Hf2ZrS2Se4 (P-3m1), Ta substituting for Zr, 1 in 4; r²SCAN+D3(BJ) (remark: doubtful: the moment doesn't fit the electron count, so bands are partly filled on this k-mesh); total magnetic moment per cell: 0.778 μ_B; largest on-site spin moment: 0.299 μ_B
VHf2S4Se2 (C2/m), sheet, 2-layer stack; LDA; density of states within about 0.2 eV of the Fermi energy: 0.504 states/eV per atom; degree of spin polarisation around EF: 92.00 %; largest on-site spin moment: 1.022 μ_B
Au8Ge (I4/mmm), (110) surface plane, d_slab = 18.5 Å; r²SCAN; surface formation energy: 1.00 J/m²
Ti2Ag (I4/mmm); LDA (remark: doubtful: it includes the strain energy of another functional's geometry); ΔEf: -0.08 eV/atom; vs experiment: formation enthalpy -6.901 kJ/mol (powder, direct synthesis calorimetry)
CuRuO4 (Pnc2), neutral vacant oxygen site (Va_O) (next to 2 Cu and 1 Ru), 24-atom supercell; GGA-PBEsol; density of states within about 0.4 eV of the Fermi energy: 0.631 states/eV per atom
SbTe (P-3m1), palladium atom occupying an antimony lattice site (Pd_Sb) (site 2 of 3), 1 of 24 replaced; B3PW91 (remark: doubtful: the moment doesn't fit the electron count, so bands are partly filled on this k-mesh); total magnetic moment per cell: 2.5 μ_B; largest on-site spin moment: 0.633 μ_B
Zn12Ru3Fe (Amm2); HSE; density of states within about 0.4 eV of the Fermi energy: 0.146 states/eV per atom; degree of spin polarisation around EF: 29.60 %; largest on-site spin moment: 2.638 μ_B
FeB4 (P6_3/mmc); GGA-PBEsol; mean atomic volume: 7.0 Å^3/atom; vs experiment: FeB4 (Pnnm): volume 7.28 Å³/atom (diffraction)
LaSrTeSe (R3m), (11-20) surface plane, d_slab = 4.4 Å; GGA-PBEsol; calculated bandgap: 0.00 eV
ZrSc2N3 (P-3m1), lead atom occupying a zirconium lattice site (Pb_Zr), 1 of 4 replaced; HSE; substitutional energy: 7.86 eV
corundum-type In2O3, (11-20) surface plane, d_slab = 11.0 Å; HSE; surface formation energy: 1.38 J/m²
ScTiCo4Ga6 (Amm2); HISS; mean atomic volume: 13.9 Å^3/atom